First-principles data

- SiO2 (space group Fd-3m): GGA-PBE shear modulus (Hill average) 53.42 GPa, Young's modulus (Hill average) 142.8 GPa, elastic constant C11 183.9 GPa, elastic constant C12 126.2 GPa, elastic constant C44 80.58 GPa [experiment: SiO2 (amorphous): shear modulus = 31.1 GPa, Young's modulus = 73 GPa (bulk)]
- Mg$_2$PI (space group R3m, rhombohedral), fixed Mg$_2$PBr cell: PBE+D3 shear modulus (Hill average) 13.37 GPa, Young's modulus (Hill average) 36.38 GPa, elastic constant C11 77.99 GPa, elastic constant C12 45.70 GPa, elastic constant C13 22.63 GPa
- ordered In$_{0.5}$Ga$_{0.5}$Te (space group P4/mmm, tetragonal): PET-MAD-S 1.6 (machine-learned potential) shear modulus (Hill average) 21.62 GPa, Young's modulus (Hill average) 55.48 GPa, elastic constant C11 70.20 GPa, elastic constant C12 34.92 GPa, elastic constant C13 22.94 GPa, elastic constant C33 82.06 GPa
- Li$_2$SnTeO$_6$ (space group R3, rhombohedral): SevenNet-l3i5 (machine-learned potential) shear modulus (Hill average) 79.14 GPa, Young's modulus (Hill average) 195.1 GPa, elastic constant C11 217.2 GPa, elastic constant C12 59.70 GPa, elastic constant C13 78.95 GPa, elastic constant C33 226.4 GPa
- InGa2P2Sb (space group Imm2): PET-OMat-S (machine-learned potential) shear modulus (Hill average) 30.14 GPa, Young's modulus (Hill average) 76.78 GPa, Poisson's ratio (Hill average) 0.274, Vickers hardness (empirical estimate) 4.551 GPa, longitudinal speed of sound in a polycrystal 4.500 km/s, transverse speed of sound in a polycrystal 2.511 km/s
- CoNiCu (space group Imm2, orthorhombic): EAM (force field) shear modulus (Hill average) 71.32 GPa, Young's modulus (Hill average) 186.6 GPa, Poisson's ratio (Hill average) 0.308, longitudinal speed of sound in a polycrystal 5.373 km/s, transverse speed of sound in a polycrystal 2.830 km/s, elastic Debye temperature 420.3 K
- BaSe (space group Fm$\bar{3}$m, cubic), fixed BaTe cell: GGA-PBE shear modulus (Hill average) 13.42 GPa, Young's modulus (Hill average) 30.86 GPa, elastic constant C11 28.37 GPa, elastic constant C12 7.86 GPa, elastic constant C44 16.06 GPa
- ordered CaTe$_{0.75}$Se$_{0.25}$ (space group Pm$\bar{3}$m, cubic): MACE-MPA-0 (machine-learned potential) shear modulus (Hill average) 26.71 GPa, Young's modulus (Hill average) 64.99 GPa, elastic constant C11 83.56 GPa, elastic constant C12 15.56 GPa, elastic constant C44 22.71 GPa, Poisson's ratio (Hill average) 0.217
- ordered Cd$_{0.5}$Hg$_{0.5}$S$_{0.2}$Se$_{0.8}$ (space group Cm, monoclinic): PET-MAD-S 1.6 (machine-learned potential) shear modulus (Hill average) 13.64 GPa, Young's modulus (Hill average) 37.41 GPa
- Se (space group P3$_1$21, trigonal): PET-MAD-S 1.6+D3(BJ) (machine-learned potential) (remark: doubtful: it relaxed to a cell whose proportions differ from the given one's by over 8%) shear modulus (Hill average) 8.03 GPa, Young's modulus (Hill average) 19.90 GPa, elastic constant C11 14.72 GPa, elastic constant C12 4.55 GPa, elastic constant C13 8.79 GPa, elastic constant C33 68.31 GPa [experiment: shear modulus = 6.6 GPa (trigonal gray, polycrystal), Young's modulus = 23.4 GPa (hexagonal, isotropic average from single-crystal elastic constants, ultrasonics), C11 = 18.7 GPa (hexagonal, single crystal, 300 K), C12 = 7.3 GPa (trigonal, single crystal, 298 K), C13 = 20.2 GPa (at room temperature, on a single crystal), C33 = 74.1 GPa (hexagonal, single crystal, 300 K)]
- TiIr3Al8 (space group Cmmm): MACE-MPA-0 (machine-learned potential) shear modulus (Hill average) 58.53 GPa, Young's modulus (Hill average) 153.3 GPa
- Sc$_5$AlN$_6$ (space group C2/m, monoclinic): GGA-PBEsol shear modulus (Hill average) 162.4 GPa, Young's modulus (Hill average) 389.9 GPa
- ordered Na$_{0.5}$Li$_{0.5}$InSe$_2$ (space group C222$_1$, orthorhombic): PET-OMat-S (machine-learned potential) shear modulus (Hill average) 7.69 GPa, Young's modulus (Hill average) 20.91 GPa, Poisson's ratio (Hill average) 0.359, longitudinal speed of sound in a polycrystal 3.005 km/s, transverse speed of sound in a polycrystal 1.408 km/s, elastic Debye temperature 150.5 K
- Nb$_7$Pt$_6$ (space group R$\bar{3}$m, rhombohedral): SevenNet-0 (machine-learned potential) shear modulus (Hill average) 24.24 GPa, Young's modulus (Hill average) 69.97 GPa, elastic constant C11 266.9 GPa, elastic constant C12 173.5 GPa, elastic constant C13 168.1 GPa, elastic constant C33 302.0 GPa
- Be$_2$PI (space group P3m1, trigonal), fixed Be$_2$AsI cell: PET-OMat-S+D3(BJ) (machine-learned potential) shear modulus (Hill average) 16.82 GPa, Young's modulus (Hill average) 41.79 GPa, elastic constant C11 110.0 GPa, elastic constant C12 31.67 GPa, elastic constant C13 4.99 GPa, elastic constant C33 21.12 GPa
- Ti2CdSi (space group Imma): PET-OMAD-S (machine-learned potential) shear modulus (Hill average) 53.31 GPa, Young's modulus (Hill average) 139.2 GPa, highest zone-centre vibration of the computed cell 338.6 cm⁻¹, energy relative to the Pmmm order -2.542 meV/atom